First-principles data

Measurements on CuHgSeBr (Pmma) find a volume of 25.45 Å³/atom (diffraction). Within HSE06+D3, CuHgSeBr (Pmma) is found to have a volume per atom of 24.9 Å3/atom.
Within DFT (r2SCAN), the Pt3CuSn4 (10-10) surface (P-3m1, no. 164) is found to have a work function φ of 4.47 eV.
LiGeSeS (P1, no. 1) was studied in r2SCAN+D4, where its volume per atom equals 22.2 Å3/atom.
Within hybrid DFT (HSE06), CoGaAl2O6 (R3, no. 146) is found to have a theoretical Eg of 4.66 eV.
Ba8W3Re2O24 (R-3m, no. 166) was studied in DFT (r2SCAN), where its heat of formation equals -2.69 eV per atom.
Within r2SCAN+rVV10, Ag2SnTe2S (Cmc2_1, no. 36) is found to have an electron DOS mass of 0.08 m_e, a hole DOS mass of 1.63 m_e, a closest approach in energy of the next band to the lowest conduction band in the vicinity of the CBM of 0.77 eV, an effective electron mass mn* in the direction of lowest mass of 0.06 m_e, an effective electron mass mn* in the direction of largest mass of 0.15 m_e and an abs(Ec↑ − Ec↓) of 0.00 eV.
Within r2SCAN+rVV10, the Fe3Al2Si3 (010) surface (P-1, no. 2) (remark: about 0.6 eV less on a face of like energy) is found to have a semi-local DFT electron affinity (EA) of 4.28 eV and a semilocal ionization energy of 4.69 eV.
Nb3RuPtB4 (Pmmn, no. 59) was studied in DFT-PBEsol, where its theoretical Eg equals 0.00 eV.